{"formula": "Cu2NiSn", "sg": "Pmmn, orthorhombic", "observed": "Cu2NiSn (Fm-3m): volume = 13.26 Å³/atom (diffraction)", "xc": "GGA-PBEsol", "mean atomic volume [Å³ per atom]": 13.3}
{"formula": "Cs2F6MoNa", "sg": "Fm-3m, cubic", "case": "+2.4% biaxial strain in the (111) plane, other dimensions held", "xc": "GGA-PBEsol", "calculated band-gap energy [eV]": 1.95}
{"formula": "HfPtSe4", "sg": "C2/m, monoclinic", "case": "+2% biaxial strain in the (100) plane", "xc": "LDA", "ΔE vs. the undeformed cell [meV per atom]": 5.183, "average in-plane stress (σxx + σyy)/2 (tensile > 0) [GPa]": 2.057}
{"formula": "NbO6Rb2Ta", "sg": "Pmm2, orthorhombic", "xc": "SevenNet-l3i5 (machine-learned potential)", "lowest zone-center optical phonon frequency (negative if imaginary) [cm^-1]": -27.17}
{"formula": "Au2PbS3", "sg": "Cc, monoclinic", "case": "+1% uniaxial strain along [010]", "xc": "optB86b-vdW", "electron effective mass m* [m0]": 0.35}
{"formula": "CdCu2Te4Ti", "sg": "I-42m, tetragonal", "case": "+0.5% uniaxial strain along [110]", "xc": "GGA-PBE", "mean atomic volume [Å³ per atom]": 29.7}
{"formula": "cubic perovskite CdCsF3", "sg": "Pm-3m, cubic", "xc": "WC", "mean atomic volume [Å³ per atom]": 17.8}
{"formula": "MoS2Se2W", "sg": "P3m1, trigonal", "case": "+1.5% biaxial strain in the (0001) plane, other dimensions held", "xc": "GFN1-xTB (tight binding)", "directionally averaged hole effective mass (harmonic mean) [m0]": 0.672, "ΔE vs. the undeformed cell [meV per atom]": 4.957, "average in-plane stress (σxx + σyy)/2 (tensile > 0) [GPa]": 2.796}
{"formula": "GeN8Si5", "sg": "R-3m, rhombohedral", "case": "at 6 GPa", "xc": "r2SCAN+rVV10", "calculated minimum direct band gap [eV]": 2.993}
{"formula": "O4TaTi", "sg": "Cmmm, orthorhombic", "xc": "GGA-PBEsol", "remark": "doubtful", "max. atomic spin moment ms [μ_B]": 0.394}
{"formula": "NbO4Y", "sg": "Cmmm, orthorhombic", "xc": "r²SCAN", "directionally averaged hole effective mass (harmonic mean) [m0]": 2.253}
{"formula": "LiMn2NaS4", "sg": "Pm, monoclinic", "xc": "MACE-MPA-0 (machine-learned potential)", "remark": "without LO-TO splitting", "maximum zone-center phonon frequency (no LO-TO splitting) [cm^-1]": 437}
{"formula": "Mg4Ni3", "sg": "C2/m", "case": "-4.5% biaxial strain in the (001) plane, other dimensions held", "xc": "LDA", "DOS within ~0.2 eV of EF [states/eV per atom]": 0.566}
{"formula": "CuAu-I ordered As2GaIn", "sg": "P-4m2, tetragonal", "case": "-1.5% biaxial strain in the (001) plane", "xc": "GGA-PBEsol", "ΔE vs. the undeformed cell [meV per atom]": 3.370, "average in-plane stress (σxx + σyy)/2 (tensile > 0) [GPa]": -1.409}
{"formula": "C2FeNSr", "sg": "P4/mmm, tetragonal", "xc": "GGA-PBEsol", "DOS within ~0.2 eV of EF [states/eV per atom]": 0.801, "spin polarization near the Fermi level [%]": -47.58, "max. atomic spin moment ms [μ_B]": 0.412}
{"formula": "AgCl6CsInK", "sg": "P4/nmm, tetragonal", "xc": "WC", "remark": "doubtful: it includes the strain energy of another functional's geometry", "E − E(F-43m ordering) [meV per atom]": -1.325}
{"formula": "MoO5W", "sg": "Amm2, orthorhombic", "xc": "PET-OMat-S (machine-learned potential)", "Hill-averaged shear modulus GH [GPa]": 77.02, "modulus of elasticity (Hill average) [GPa]": 201.6}
{"formula": "Li2NbSe6Ta", "sg": "R3, rhombohedral", "xc": "GGA-PBE", "directionally averaged hole effective mass (harmonic mean) [m0]": 0.461}
{"formula": "Co2PdRuSi8", "sg": "Pmm2, orthorhombic", "xc": "GGA-PBE", "mean atomic volume [Å³ per atom]": 14.2}
{"formula": "AgAuSb", "sg": "P4/nmm, tetragonal", "xc": "r²SCAN", "DOS within ~0.4 eV of EF [states/eV per atom]": 0.344}
{"formula": "Ba4PbTi5O15", "sg": "P4/mmm", "case": "-0.5% uniaxial strain along [110]", "xc": "r²SCAN", "cell parameter a [Å]": 3.979, "lattice parameter c [Å]": 19.95, "density ρ [g/cm^3]": 6.497, "mean nearest-neighbour distance [Å]": 2.150, "shortest Ti nearest-neighbour distance [Å]": 1.951, "d_max from Ti to its first coordination shell [Å]": 2.009}
{"formula": "Ba2O6SbTa", "sg": "P4/mmm, tetragonal", "xc": "GGA-PBE", "remark": "doubtful: it includes the strain energy of another functional's geometry", "formation energy per atom [eV per atom]": -2.43}
{"formula": "BaO6SrTi2", "sg": "Amm2, orthorhombic", "observed": "Ba0.5Sr0.5TiO3 (alloy, Pm-3m): electronic permittivity = 5.43 (298 K, square of refractive index, film deposited at 25% OMR, refractive index squared), refractive index = 2.45 (film, at 470 nm, 298 K)", "xc": "LDA", "direction-averaged optical dielectric constant": 6.305, "n∞ (orientational average)": 2.511}
{"formula": "2H-YCuO2", "sg": "P63/mmc", "case": "at 6 GPa", "xc": "PET-OMAD-S (machine-learned potential)", "mean atomic volume [Å³ per atom]": 14.4}
{"formula": "Ba3HfTi2O9", "sg": "Cmmm", "xc": "r²SCAN", "remark": "doubtful", "directionally averaged hole effective mass (harmonic mean) [m0]": 1.416}
{"formula": "Ir3La", "sg": "R-3m, rhombohedral", "xc": "PET-MAD-S 1.6 (machine-learned potential)", "mean atomic volume [Å³ per atom]": 18.7}
{"formula": "TaSe2", "case": "sheet", "xc": "GGA-PBE", "mean nearest-neighbour distance [Å]": 2.612, "thickness d from the bottommost to the topmost atom [Å]": 3.307, "cell parameter a [Å]": 3.503, "average of the 3 shortest interatomic distances from the Se site [Å]": 2.612}
{"formula": "Ag3Ru7", "sg": "P-6m2, hexagonal", "case": "on the lattice of Ru7Rh3", "xc": "GGA-PBEsol", "DOS within ~0.2 eV of EF [states/eV per atom]": 0.647}
{"formula": "Ca4O5Zn", "sg": "I4/mmm, tetragonal", "xc": "r²SCAN", "calculated band-gap energy [eV]": 2.98}
{"formula": "C4Mo2TaW", "sg": "P-6m2, hexagonal", "xc": "WC", "formation energy per atom [eV per atom]": -0.08}
{"formula": "BiVS4", "sg": "P2/m", "case": "-1.5% uniaxial strain along [010]", "xc": "PBE+D3(BJ)", "remark": "doubtful: the average over energy may be far from the value at the Fermi level itself, and can even change the other way", "DOS within ~0.2 eV of EF [states/eV per atom]": 0.348}
{"formula": "ScNbO4", "sg": "Cmmm", "case": "+1.2% shear strain between [100] and [001]", "observed": "ScNbO4 (P2/c): optical gap = 4.8 eV (from a fit with excitons, not a Tauc plot, at room temperature, by diffuse reflectance, on a powder)", "xc": "r²SCAN", "calculated minimum direct band gap [eV]": 2.664}